Bi3SbS3Te3 (Pm), [010] axis strained uniaxially by -2.4% by rVV10 -> lowest optical-branch frequency at the BZ center (negative for an imaginary mode) 17.18 1/cm
PtCuZn (I4mm) by PET-OMat-S (machine-learned potential) -> ΔHf -0.30 eV per atom
Rh2CuSn (P4/mmm) by DFT-r2SCAN -> intrinsic resistivity at 300 K 12.9 μΩ-cm
Ti3Co2Ir3 (P-62m), -3.6% uniaxial strain along [0001] by PBEsol+DMFT -> largest long-lived d-shell local moment in the paramagnetic state 0.137 Bohr magnetons, maximum instantaneous local moment of a d shell 1.582 Bohr magnetons, quasiparticle mass renormalization 1.143
full-Heusler TiCo2Si by AM05 -> lowest optical-branch frequency at the BZ center (negative for an imaginary mode) 212.7 1/cm
Ca2NH (R-3m) by G0W0+BSE -> binding energy of the first direct exciton 0.421 eV, lowest dipole-allowed exciton energy 2.962 eV, 589 nm refractive index with excitonic contributions included 2.427
Cd4SnS5 (Imm2) by MACE-MPA-0+D3(BJ) (machine-learned potential) -> volume 26.9 Å³/atom
CrNi2 (Cmcm) by r2SCAN+rVV10 -> density of states N(E) averaged over approximately EF ± 0.2 eV 0.739 states/eV per atom
Cd4SnSe2Te3 (R3m) by DFT-HSE06 -> density of states N(E) averaged over approximately EF ± 0.2 eV 0.123 states/eV per atom
L10 MnAl, (110) in-plane biaxial strain of -1.6% by HSE03 -> net magnetization 1.82 μB per atom
PdPt3S4 (Fmmm) by TM -> energy of mixing ΔE_mix (reference states: PtS and PdS, both in space group P42/mmc) -0.758 meV/atom
TaSi2 (Cmcm) by PET-OMAD-S (machine-learned potential) (remark: doubtful: it relaxed to a cell whose proportions differ from the given one's by over 8%) -> volume 14.6 Å³/atom [experiment: TaSi2 (P6422): volume = 14.47 Å³/atom (diffraction)]
Li8Po3Te (Pm-3m) by DFT-PBEsol -> hole conductivity effective mass (directional harmonic mean) 0.360 m₀, VRH shear modulus G 16.34 GPa, modulus of elasticity (Hill average) 40.16 GPa, highest Γ-point phonon frequency of the simulation cell 380.9 1/cm, energy of mixing ΔE_mix (reference states: Li2Po and Li2Te, both in space group Fm-3m) 1.546 meV/atom, VRH Poisson's ratio 0.229
MgTi2Ir3 (P4/mmm) by r2SCAN+D3(BJ)-ATM -> volume 14.9 Å³/atom
YNbO4 (F-43m) by PBEsol+D3(BJ)-ATM -> volume 31.6 Å³/atom [experiment: YNbO4 (C2/c): volume = 12.22 Å³/atom (diffraction)]
Sr2HgAs2 (Cmc21) by SG4 (remark: doubtful: the gap is so narrow that the bands may be crossed or inverted) -> calculated energy gap 0.09 eV
Na2LaScSeS3 (Pm) by DFT-r2SCAN -> static dielectric constant κ 17.1
Sc2HfIr2 (P-3m1) by TM -> ΔHf -0.74 eV per atom
ZnCdSn2P3As (P1), +2% equibiaxial strain in (001), other strain components zero by LAK -> calculated energy gap 0.95 eV
Ba4P2IBr (P2/m) by DFT-HSE06 -> calculated smallest valence-to-conduction band gap at the same k-point 1.964 eV
CdHf3N4 (Pm-3m) by HSE12s -> calculated energy gap 0.00 eV
Mg3BN3 (P4/mmm) by MACE-MPA-0 (machine-learned potential) (remark: without LO-TO splitting) -> ω_max(Γ) 1762 1/cm
Fe2CoNiPd4P4 (I-42m), +6.75% shear strain between [100] and [001] by DFT-r2SCAN -> density of states N(E) averaged over approximately EF ± 0.4 eV 0.356 states/eV per atom, E(ε) − E(0) 7.995 meV/atom, shearing stress 3.155 GPa
h-TiAl2, applied [100]–[001] shear of +6.75% by DFT-r2SCAN -> lowest optical-branch frequency at the BZ center (negative for an imaginary mode) 222.6 1/cm
Hf4RhZn (P4/mmm), (001) in-plane biaxial strain of +3% by optB88-vdW -> density of states N(E) averaged over approximately EF ± 0.2 eV 0.627 states/eV per atom
GeSi6C (R3m), at 10 GPa by GFN1-xTB (tight binding) -> density of states N(E) averaged over approximately EF ± 0.2 eV 0.084 states/eV per atom
Zn3InAlS6 (R3) by DFT-PBEsol -> calculated energy gap 1.94 eV
Hf2NbIn (Cmmm) by HSEsol -> volume 20.5 Å³/atom
Pb3Zn2Se5 (R3m) by optB88-vdW -> volume 29.1 Å³/atom
Na2HgBrCl3 (Amm2) by PET-OMAD-S+D3(BJ) (machine-learned potential) -> ΔHf -1.39 eV per atom
Cu2SnS3 (Imm2) by DFT-r2SCAN -> unit-cell edge length a 3.877 angstrom, unit-cell edge length b 11.49 angstrom, unit-cell parameter c 5.384 angstrom, theoretical density 4.737 g/cc, ⟨dNN⟩ 2.318 angstrom, distance from sulfur to the closest atom in its first coordination shell 2.291 angstrom [experiment: Cu2SnS3 (cubic, F-43m): density = 4.69 g/cm³ (X-ray density)]
Ag2HgSnSTe3 (Cm) by PET-OMAD-S (machine-learned potential) (remark: without LO-TO splitting) -> ω_max(Γ) 294 1/cm